Simulation summary

crystal; space group; experiment; method; result
Heusler Pd2ZrAl; Fm-3m; a = 6.394 Å (polycrystal, powder X-ray diffraction); PBE0; lattice constant a 6.419 Å
tetragonal AlCuTe2; I-42d; a = 5.976, c = 11.8 Å (chalcopyrite, 298 K); HSE06+D3; "lattice constant a 5.973 Å; lattice constant c 11.790 Å"
frankdicksonite (BaF2); -; a = 6.2 Å; PBE; lattice constant a 6.248 Å
orthorhombic RhCeAs; Pnma; a = 7.535, b = 4.308, c = 7.365 Å (diffraction, on the paper's own axes); r²SCAN; "lattice constant a 7.659 Å; lattice constant b 4.432 Å"
hexagonal GaCr2C; P6_3/mmc; a = 2.885, c = 12.606 Å (295 K, powder XRD); r2SCANh; "lattice constant a 2.971 Å; lattice constant c 12.630 Å"
Fe2SiO4; Pnma; a = 10.47, b = 6.086, c = 4.818 Å (296 K, diffraction, on the paper's own axes); LAK; "lattice constant a 10.576 Å; lattice constant b 6.106 Å; lattice constant c 4.843 Å"
hexagonal ReK2H9; P-62m; a = 9.585, c = 5.532 Å (powder, synchrotron X-ray diffraction); BLYP; "lattice constant a 9.757 Å; lattice constant c 5.728 Å"
DyCuGe; P63mc; a = 4.231, c = 7.179 Å (polycrystal, 300 K, powder XRD); BEEF-vdW; "lattice constant a 4.288 Å; lattice constant c 7.235 Å"